Simulation summary

formula, symmetry, case, measured, functional, remark, result
CaCuSb, P63/mmc, -, volume 23.29 Å³/atom (diffraction), PET-OMat-S (machine-learned potential), -, V/N 23.6 Å³ per atom
double perovskite Ba2ScNbO6, -, -, -, GAM, -, computed minimum direct energy gap 2.675 eV
C5 Mo2 W2 Zr1, "P3m1, no. 156", -, -, HISS, -, electronic DOS in a window of about ±0.2 eV centered on the Fermi energy 0.283 states/eV per atom
ordered Pb2CdS1.5Se1.5, "C2/m, no. 12", -, -, r2SCAN-L, doubtful: it includes the strain energy of another functional's geometry, ΔHf -0.67 eV/atom
Ag2CuAsTe4, I-4, +2% biaxial strain in the (110) plane, -, DFT (LDA), -, V/N 29.1 Å³ per atom
Ca1 Sb1 Sn2, "P4/mmm, no. 123", -3% biaxial strain parallel to (001), -, hybrid DFT (HSE06), -, lowest zone-center optical phonon frequency (negative if imaginary) 46.89 cm^-1
ordered Sn0.5Ge0.5, "R-3m, no. 166", at p = 1 GPa, -, DFT (LDA), -, electronic DOS in a window of about ±0.2 eV centered on the Fermi energy 0.175 states/eV per atom; mean magnitude of the group velocity on the Fermi surface 5.164 10⁵ m/s
dolomite-type BaB2SnO6, -, -, -, DFT (r2SCAN), -, V/N 12.9 Å³ per atom
TaGe2, P4/nmm, -, TaGe2 (P6222): volume 15.79 Å³/atom (diffraction), DFT (r2SCAN), -, V/N 16.9 Å³ per atom
Ir1 Rh2 V1, "P4/mmm, no. 123", -, -, DFT (r2SCAN), -, ab-plane electron-phonon resistivity at 300 K 10.37 μΩ-cm; ρph(300 K) along c 9.797 μΩ-cm; electron-phonon interaction constant lambda 0.280; electron mean free path at 300 K 11.02 nm
SnGeTe3, R-3, -, -, rVV10, -, ΔHf -0.04 eV/atom
In1 Nb5, "P4/mmm, no. 123", +3.6% biaxial strain parallel to (001), -, optB88-vdW, -, "electronic DOS in a window of about ±0.2 eV centered on the Fermi energy 0.820 states/eV per atom; E_strain 35.12 meV atom⁻¹; average in-plane normal stress (+ tensile, − compressive) 7.870 GPa"